DFT results

According to GGA-PBE, a (001) film of TiCu (about 12 Å thick, with Zr for the outermost Ti) has a workfunction of 4.00 eV.
According to DFT-LDA, the sodium lutetium sulfide (11-20) surface [R-3m, #166] (7.6 Å thick film) has a specific surface energy of 1.00 J/m^2.
At the PET-OMAD-S (machine-learned potential) level, the (11-20) surface of YGa2 [P6/mmm] (8.5 Å film) shows a specific surface energy of 1.23 J/m^2.
According to r2SCAN+D3(BJ), ordered Al0.25In0.75N [Pm-3m, #221] has a cell volume per atom of 11.6 A^3/atom.
According to PBE+D3(BJ), a sheet of β-GaS [P63/mmc] (2 layers) (remark: doubtful) has an orientationally averaged effective hole mass (harmonic average) of 4.282 m₀.
At the DFT-LDA level, neutral V_{C} (site 1 of 3) in ordered Ta0.6Nb0.4C [C2/m, #12] (supercell size: 30 atoms) shows an average outward displacement of the defect's nearest neighbors of 0.078 angstrom and a largest displacement of a host atom of 0.089 angstrom.
At the r²SCAN level, O_{N} (next to 6 Ti) in ordered Zr0.4Ti0.6N [R-3m, #166] (6.67% O-doped) shows a lattice constant a of 3.102 angstrom, a lattice parameter c of 38.01 angstrom, a doped-site bond distance d_avg, averaged over the 6 nearest neighbours of 2.273 angstrom and a volume change per atom of 0.447 %.
At the GGA-PBEsol level, neutral V_{Se} in CdZnSSe [P3m1, #156] (pure-element reservoirs, 36-atom supercell) shows a formation energy of 3.34 eV.
At the DFT-LDA level, TaNb3P2N2 [Pm, #6] shows an average DOS within approximately ±0.4 eV of the Fermi level of 0.418 states/eV per atom.
According to r²SCAN, PtPd3Si3Ge [Cc] has a mean Si–neighbor distance (8 nearest neighbors) of 2.611 angstrom and a mean Ge–neighbor distance (8 nearest neighbors) of 2.618 angstrom.
According to GGA-PBEsol, the zinc-blende boron phosphide (110) surface [F-43m, #216] (6.4 Å thick film) has a calculated smallest valence-to-conduction band gap at the same k-point of 1.455 eV. In the lab, BP (F-43m) shows a smallest direct gap of 4.25 eV (film, photo- and electroreflectance).
At the DFT-LDA level, a neutral O vacancy (next to 2 Ir) in Ba2IrO4 [I4/mmm] (35-atom cell) shows an average DOS within approximately ±0.4 eV of the Fermi level of 0.494 states/eV per atom.
At the GGA-PBEsol level, Hg3ZnSe2S2 [Pm, #6] shows a compression modulus of 58 GPa.
At the r²SCAN level, the (001) surface of ZrSi2 [Fddd] (11.2 Å film) shows a workfunction of 3.31 eV. Experiment gives ZrSi2 (Cmcm) a work function of 3.95 eV.
According to DFT-LDA, Ni12AlGaSi2 [I4/mmm, #139] has a ΔE_f of -0.46 eV/atom.
According to rSCAN, Ru_{Co} in B2 cobalt monosilicide (1/16 substitution) (remark: doubtful: it includes the strain energy of another functional's geometry) has an energy of substitution of -0.26 eV.
According to PBE0, neutral Ni_{Si} (site 2 of 2) in NiSi3P4 [I-42m, #121] (supercell size: 32 atoms) has a calculated energy gap between occupied and unoccupied states of 0.000 eV, a total magnetic moment per cell of 2 μ_B and a highest spin magnetic moment among all atomic sites of 0.720 μ_B.
According to GGA-PBE, the lithium bismuthate (11-20) surface [R-3c, #167] (5.5 Å thick film) has an electron affinity (EA) of 6.55 eV.
At the GGA-PBEsol level, Al3AsSb2 [P3m1, #156] shows a cell volume per atom of 27.1 A^3/atom.
According to SevenNet-l3i5 (machine-learned potential), pilsenite (Bi4Te3) [R-3m] has a ΔE_f of -0.18 eV/atom.
According to DFT-LDA, Pd2IrNiSi8 [P2/m, #10] (remark: doubtful: it includes the strain energy of another functional's geometry) has a ΔE_f of -0.40 eV/atom.
At the optB88-vdW level, a 2D sheet of NbSnS3Se [Cm, #8] (layer number N = 1) (remark: doubtful: it includes the strain energy of another functional's geometry) shows a ΔE_f of -0.71 eV/atom.
According to PET-OMat-S (machine-learned potential), Mg4ZnCd3Te8 [R3m, #160] has an elastic tensor component C44 of 11.10 GPa, an ω_max(Γ) of the simulation cell of 262.4 cm-1 and a mixing energy relative to MgCdTe2 and MgZnTe2 in the R3m structure of 1.194 meV atom⁻¹.
According to GGA-PBEsol, the gallium phosphide (110) surface (9.6 Å thick film) has an electron affinity (EA) of 4.46 eV. In the lab, it shows an electron affinity of 3.74 eV ((110) face, photoemission ionisation energy less the band gap).